Computed values

With r²SCAN, we obtain for a neutral cobalt-site vacancy in CoCuO3 in No. 148 (40-site supercell) a mean outward shift of the defect site's first shell of neighbours of 0.150 Å and a largest shift of a host atom of 0.216 Å. With OFR2, we obtain for ordered Ba0.5Sr0.25Ca0.25 in No. 216 a density of states within about 0.2 eV of the Fermi level of 1.485 states/eV per atom. With r²SCAN, we obtain for an yttrium substitutional on calcium in Co-åkermanite (Ca2CoO7Si2) (on 1 of 8 sublattice sites) a computed widest gap near the Fermi level of 1.576 eV and a computed gap between filled and empty levels of 0.000 eV. Calculations on neutral nitrogen at an interstitial site in CLaSc in No. 59 (36-site supercell) with r²SCAN yield a density of states within about 0.4 eV of the Fermi level of 0.714 states/eV per atom. Calculations on P3SbTi in No. 6 with optB88-vdW yield a density of states within about 0.4 eV of the Fermi level of 0.483 states/eV per atom. Calculations on a silver substitutional on mercury (site 5 of 5) in ordered HgSe0.2Te0.8 in No. 8 (on 1 of 15 sublattice sites) with r2SCAN+SOC (remark: doubtful: it includes the strain energy of another functional's geometry) yield a substitution energy of 0.44 eV. Calculations on ordered Hf0.75Zr0.25TaNb in No. 8 with r²SCAN yield a computed band gap of 0.00 eV. In the lab, Cl3V (R-3) shows a band gap of 2.08 eV (film, 1 layer, 4.3 K, scanning tunnelling spectroscopy). With vdW-DF2, we obtain for an ultrathin sheet of Cl3V in No. 148 (2-layer slab) a computed band gap of 0.00 eV. With GGA-PBEsol, we obtain for an Al4Ge2LaNi(10-10) slab in No. 166 (t_film = 3.6 Å) a work function of 4.29 eV. With GGA-PBEsol, we obtain for a neutral tellurium-site vacancy (7-fold site) in As2Sc7Te2 in No. 44 (33-atom host supercell, chemical potentials taken from the elemental phases) a defect formation energy of 3.78 eV. Calculations on Ru2CoNi in P-6m2 with r²SCAN yield a density of states within about 0.2 eV of the Fermi level of 0.921 states/eV per atom, a mean Fermi velocity of 3.743 10⁵ m/s, a spin polarisation near the Fermi level of 16.72 % and a largest spin moment on one atom of 1.557 μB. Calculations on a neutral nickel-site vacancy in Ca2MgNi2 in No. 127 (30-atom host supercell, chemical potentials taken from the elemental phases) with DFT-LDA (remark: doubtful: it includes the strain energy of another functional's geometry) yield a defect formation energy of 0.14 eV.